DFT results

PET-OMAD-S (machine-learned potential) predicts that the potassium indium yttrium iodide K2InYI6 (R3) has a volume of 44.6 Å3/atom.
LDA predicts that FeRhPdGa intermetallic (F-43m) has a volume of 13.1 Å3/atom.
WC predicts that PbCdTe2 (P-4m2) has a volume of 40.3 Å3/atom.
r2SCAN predicts that Ti4MoIr3 intermetallic (I4/mmm) has a volume of 14.9 Å3/atom.
PET-MAD-S 1.6+D3(BJ) (machine-learned potential) predicts that YHCl2 (P63/mmc) has a volume of 19.7 Å3/atom.
rev-vdW-DF2 gives BiNS2Cl6 (Immm) a volume of 26.0 Å3/atom.
PBEsol+D3(BJ) predicts that Br (C2/m) (at 2 GPa) has a volume of 26.3 Å3/atom. Experimentally, Br (Cmce) at ambient pressure has a volume of 32.99 Å³/atom (170 K, diffraction).
PET-OMat-S (machine-learned potential) gives AuAgCu2In2 (P3m1) a volume of 17.4 Å3/atom.
HSE06 predicts that MgAg2GeTe4 (P1) has a volume of 32.1 Å3/atom.
SevenNet-0 (machine-learned potential) gives Ca4N2Se (Cmcm) a volume of 20.1 Å3/atom.
MACE-MPA-0 (machine-learned potential) gives the cesium telluride Cs2Te3 (Cmc21) (-1% [100] uniaxial strain) a volume of 49.4 Å3/atom.
PBEsol predicts that Ag4Sc4Te7Se (R3m) has a volume of 25.4 Å3/atom.